First-principles data

| Formula | Space group | System | Theory | Remark | Result | observed |
|---|---|---|---|---|---|---|
| ordered In0.25Al0.75Sb0.25As0.75 | P3m1, #156 | +3% biaxial (10-10) strain at constant perpendicular cell length | HSE06 | - | mean distance to the closest neighbouring atom 2.555 Å; shortest bond length from Al to its first coordination sphere 2.519 Å; largest Al–ligand distance in the first coordination shell 2.654 Å | - |
| Ca3SeC3 | P-6m2 | -2.25% uniaxial strain along [0001] | SevenNet-l3i5 (machine-learned potential) | - | energy relative to the unstrained structure 3.197 meV/atom; σ (uniaxial, tension positive) -2.358 GPa | - |
| ordered Hf1.5Zr0.5TaN3 | C2, #5 | - | PBEsol | - | mean atomic volume 11 Å³/atom | - |
| N2Se3O | Cc, #9 | - | r²SCAN+D3(BJ) | without LO-TO splitting | ω_max(Γ) 855 cm-1 | - |
| Ba2GaSbO6 | Fm-3m, #225 | - | r²SCAN | without LO-TO splitting | ω_max(Γ) 729 cm-1 | - |
| SrSe3 | P-421m, #113 | - | GLLB-SC | - | calculated smallest valence-to-conduction band gap at the same k-point 2.226 eV | - |
| Ca2Ni3P4 | P-4m2, #115 | - | HSE06 | doubtful: it includes the strain energy of another functional's geometry | E_f -0.9 eV per atom | - |
| LiCa2AsO | P4/mmm | - | PBEsol | - | E_f -1.8 eV per atom | - |
| β-TiBr3 | P63/mcm, #193 | - | MS-PBEl | doubtful: the k-mesh, or the interpolation on it, may be too coarse | magnetic moment 0.0 Bohr magnetons per atom | - |
| W4V2CN5 | P3m1, #156 | - | PET-OMAD-S (machine-learned potential) | - | bulk modulus K 345 GPa | - |
| Sn4O2F2IBr | Cmm2, #35 | - | PBEsol | - | harmonic average of the effective mass of holes over crystal directions 1.212 mₑ; G_Hill 17.18 GPa; VRH Young's modulus 45.03 GPa; frequency of the highest optical mode at Γ in the computed cell 408.0 cm-1; Poisson's ratio νH in the Hill approximation 0.311; longitudinal wave velocity of the polycrystalline aggregate 3.217 km/s | - |
| Ni2AuCu | P4/mmm, #123 | - | PBEsol | - | lowest ω_opt(Γ) (< 0 if imaginary) 136.2 cm-1 | - |
| SrTiN2 | R-3m, #166 | - | PBEsol | - | E_f -1.3 eV per atom | - |
| HfZr3CN2 | Imm2, #44 | - | PBEsol | - | D(E) averaged from about 0.2 eV below to about 0.2 eV above EF 0.595 states/eV per atom; G_Hill 109.9 GPa; VRH Young's modulus 282.0 GPa; Poisson's ratio νH in the Hill approximation 0.283; longitudinal wave velocity of the polycrystalline aggregate 6.536 km/s; speed of sound (shear waves, polycrystal) 3.594 km/s | - |
| Na2AgF3 | Immm, #71 | - | r²SCAN | - | volumetric mass density 4.430 g/cc; mean distance to the closest neighbouring atom 2.290 Å; unit-cell parameter a 3.273 Å; unit cell dimension b 4.726 Å; lattice parameter c 10.22 Å; average distance from the F site to its 6 nearest neighbors 2.365 Å | - |
| TiNi4Au | F-43m | - | r²SCAN-L | - | mean atomic volume 12 Å³/atom | - |
| rocksalt ScN | Fm-3m, #225 | uniaxial strain ∥ [111]: +4.5% | PET-MAD-S 1.6 (machine-learned potential) | - | mean atomic volume 12 Å³/atom | unstrained ScN (Fm-3m): volume = 11.39 Å³/atom (diffraction) |
| SrPb2SiCl2 | C2/m, #12 | - | r²SCAN | doubtful: the cell and its end members may not have kept one structure | excess enthalpy over a mechanical mixture of Immm Sr3SiCl2 and Immm Pb3SiCl2 -171.3 meV/atom | - |
| chalcopyrite ZnSnP2 | I-42d | +2.4% biaxial strain in the (100) plane | LDA | - | calculated smallest valence-to-conduction band gap at the same k-point 0.400 eV | ZnSnP2 (chalcopyrite, I-42d): band gap = 1.45 eV (300 K, direct, undoped) |
| FrRbSe2S2 | C2/m, #12 | - | PBEsol | - | mean atomic volume 31 Å³/atom | - |
| BeO | P42/mnm | +1% biaxial strain in the (110) plane | PBEsol | - | energy relative to the unstrained structure 1.826 meV/atom; average in-plane normal stress (+ tensile, − compressive) 4.638 GPa | - |
| ordered AlAs0.8Sb0.2 | I-4m2, #119 | - | rSCAN | doubtful | harmonic average of the effective mass of holes over crystal directions 0.275 mₑ | - |
| Sc3HfTi2P6 | C2/m, #12 | - | PET-OMAD-S (machine-learned potential) | - | G_Hill 70.02 GPa; VRH Young's modulus 175.3 GPa; Poisson's ratio νH in the Hill approximation 0.252; longitudinal wave velocity of the polycrystalline aggregate 6.561 km/s; speed of sound (shear waves, polycrystal) 3.779 km/s; Debye temperature from elastic constants 487.9 K | - |
| Cs2PoBr5Cl | I4mm | - | r²SCAN | - | electron effective mass 0.50 mₑ | - |